Q: What does PET-OMat-S (machine-learned potential) give for LiAu$_{2}$Si (Fm-3m)?
A: The arithmetic mean of the Voigt and Reuss shear moduli is 19.16 GPa, the Hill-averaged Young's modulus is 53.67 GPa, the C11 is 98.71 GPa, the C12 is 85.79 GPa, the C44 is 38.10 GPa and the isotropic Poisson ratio (VRH) is 0.401.

Q: What does DFT-HSE06 give for MoCo4Al3 (P4/mmm)?
A: The C13 is 57.95 GPa, the C33 is 212.7 GPa, the C44 is 117.1 GPa, the maximum local spin moment is 1.219 Bohr magnetons, the isotropic Poisson ratio (VRH) is 0.144 and the longitudinal sound velocity v$_{l}$ (polycrystalline) is 5.870 km/s.

Q: What does DFT-PBEsol give for ordered Na$_{0.5}$K$_{0.5}$H (R3m)?
A: The theoretical smallest direct gap is 3.151 eV.

Q: What does DFT (LDA) give for CaZn (Pm-3m)?
A: The electronic DOS in a window of about ±0.4 eV centered on the Fermi energy is 0.672 states/eV per atom.

Measurements on unstrained AgInO2 (R-3m) find a volume of 14.63 Å³/atom (diffraction).
Task: estimate the DFT-r2SCAN result for delafossite AgInO2 (R-3m) (-0.8% biaxial strain in the (11-20) plane).
Answer: cell volume per atom 15 A^3/atom

Q: What does HSE12+SOC give for ScRuRh$_{2}$B (P4/mmm)?
A: The theoretical E$_{g}$ is 0.0 eV.

Task: estimate the DFT-PBEsol result for K2Ca2PAs (P4mm) (remark: without LO-TO splitting).
Answer: ω$_{max}$(Γ) 244 cm⁻¹

Task: estimate the HSE06+D3(BJ) result for iodine trifluoride (IF$_{3}$) (Cmc2$_{1}$) (under 1 GPa pressure).
Answer: theoretical smallest direct gap 3.027 eV

Task: estimate the DFT-PBEsol result for Sr$_{2}$CoAuN (P4/mmm) (remark: without LO-TO splitting).
Answer: ω$_{max}$(Γ) 811 cm⁻¹

Task: estimate the DFT-r2SCAN result for RuPd$_{3}$Al$_{4}$ (Im-3m).
Answer: calculated density 7.897 g/cm³, average nearest-neighbor distance ⟨d$_{NN}$⟩ 2.623 Å, cell parameter a 6.057 Å, average distance between Pd and its 8 nearest neighbours 2.623 Å and average distance between Ru and its 8 nearest neighbours 2.623 Å

Task: estimate the HISS result for Mo$_{4}$Se$_{3}$ (R-3m) (with the lattice vectors of Bi$_{4}$Se$_{3}$).
Answer: maximum local spin moment 2.799 Bohr magnetons

Task: estimate the DFT-r2SCAN result for SrMg2PtSn (Fmm2).
Answer: theoretical E$_{g}$ 0.0 eV

Q: What does PBEsol+DMFT give for Co$_{2}$PdNi$_{3}$As$_{3}$ (Amm2)?
A: The theoretical E$_{g}$ is 0.0 eV.

Q: What does DFT-HSE06 give for AgP3O6 (P2/m)?
A: The effective mass of electrons is 1.09 m_0.

Task: estimate the DFT-r2SCAN result for GaAl$_{3}$P$_{3}$N (Pmm2).
Answer: calculated density 3.080 g/cm³, average nearest-neighbor distance ⟨d$_{NN}$⟩ 2.214 Å, cell parameter a 3.696 Å, unit-cell edge length b 3.699 Å, c 10.16 Å and ⟨d$_{NN}$⟩ (N site, 4-fold coordination) 2.031 Å

Task: estimate the DFT-PBEsol result for CsTlO2 (R-3m) (-2.25% biaxial strain in the (0001) plane).
Answer: elastic strain energy 10.84 meV atom⁻¹ and average in-plane stress (σ$_{xx}$ + σ$_{yy}$)/2 (tensile > 0) -4.236 GPa